At the DFT-r2SCAN level, Cu4UO5 (I4/m) (remark: doubtful) shows a mh* (harmonic average over directions) of 2.224 m0.
At the BLYP level, Pt4CuAl5 (#123) shows an electronic density of states near the Fermi level (within about 0.2 eV) of 0.287 states/eV per atom.
According to SevenNet-0 (machine-learned potential), Ag4Zn2TiGeS8 (C2) has a frequency of the lowest Γ-point optical mode (negative values denote imaginary frequencies) of 35.14 cm-1.
According to DFT-r2SCAN, Ta12Os3Ir (#139) has an E_form of -0.33 eV/atom.
According to DFT-PBEsol, Mo17O47 (#10) has an electronic density of states near the Fermi level (within about 0.4 eV) of 0.214 states/eV per atom.
At the DFT-r2SCAN level, Hf2OBr5 (I4/mmm) shows an electronic density of states near the Fermi level (within about 0.2 eV) of 0.339 states/eV per atom.
At the DFT-HSE06 level, ZrTi2Pd5 (#44) shows a theoretical VBM–CBM gap of 0.00 eV.
At the r2SCAN+rVV10 level, Hf2FePtSb2 (I-42d) (-2.4% biaxial strain in the (001) plane) shows a theoretical VBM–CBM gap of 1.32 eV.
At the rVV10 level, C2H6Cd (#14) (under +6.75% shear between [010] and [100]) shows a theoretical lowest direct band-gap energy E_dir of 3.534 eV.
According to DFT-PBEsol, L12-ordered Fe3Pt has an electronic density of states near the Fermi level (within about 0.2 eV) of 1.124 states/eV per atom, an average Fermi velocity of 2.943 10⁵ m/s, a spin polarisation of the electronic states near the Fermi level of -44.03 %, a largest local spin magnetic moment μ_spin of 2.620 μ_B and a total energy with respect to the P2/m structure of -20.49 meV per atom. As measured, it has an ordered moment of 2.7 μB (for Fe).
At the DFT-r2SCAN level, Cs2AgAuS2 (P-6m2) shows a theoretical VBM–CBM gap of 0.00 eV.
According to PET-OMat-S (machine-learned potential), CsRbSrH4 (Cmcm) has a frequency of the lowest Γ-point optical mode (negative values denote imaginary frequencies) of -93.32 cm-1.
According to SevenNet-l3i5 (machine-learned potential), Mg3WPt12 (#123) has an elastic tensor component C44 of 88.33 GPa, a VRH Poisson's ratio of 0.350, a longitudinal sound velocity vl (polycrystalline) of 4.216 km/s, a speed of sound (shear waves, polycrystal) of 2.026 km/s and a θD^el of 271.4 K.
According to vdW-DF, Mn2Pd8Ga (#12) (remark: not the ground state) has a net magnetization of 0.84 μ_B/atom.
At the DFT-r2SCAN level, Hf2NiSi2 (#12) (-1.2% (001) biaxial strain) shows a lattice parameter along the a axis of 9.550 Å, a cell length b of 3.808 Å, a c-axis length of 9.436 Å, a theoretical density of 10.28 g/cm³, an average nearest-neighbor distance ⟨dNN⟩ of 2.437 Å and a minimum first-shell distance around Ni of 2.239 Å.
According to DFT-PBEsol, SnGeSe4 (#112) has a lattice parameter along the a axis of 5.824 Å, a c-axis length of 9.947 Å, a theoretical density of 4.993 g/cm³ and an average nearest-neighbor distance ⟨dNN⟩ of 2.407 Å.
According to DFT-HSE06, BaLa2MgS5 (#140) (uniaxial [110] strain of +2%, laterally clamped) has a theoretical lowest direct band-gap energy E_dir of 2.357 eV.
According to DFT-r2SCAN, MoCo5 (Cmmm) has a net magnetization of 1.13 μ_B/atom.
According to DFT-r2SCAN, Ba5Hg (C2/m) has a theoretical density of 4.466 g/cm³, an average nearest-neighbor distance ⟨dNN⟩ of 3.693 Å, a lattice parameter along the a axis of 15.30 Å, a cell length b of 4.322 Å, a c-axis length of 10.97 Å and a conventional unit-cell parameter β of 114.6 deg.
At the PET-OMat-S+D3(BJ) (machine-learned potential) level, LuAgSe2 (#113) shows a frequency of the lowest Γ-point optical mode (negative values denote imaginary frequencies) of 45.50 cm-1.
According to DFT-r2SCAN, Sb4Ta2O11 (P-1) (remark: doubtful) has an average electron effective mass of 1.12 m0.
At the TASK level, InGaSe2 (#84) shows an average electron effective mass of 0.41 m0.
According to PET-OMat-S (machine-learned potential), RuPd3Co2 (#156) has a frequency of the lowest Γ-point optical mode (negative values denote imaginary frequencies) of 51.96 cm-1.
At the DFT-PBEsol level, LiNi3C (#221) shows a bulk modulus B0 of 181 GPa.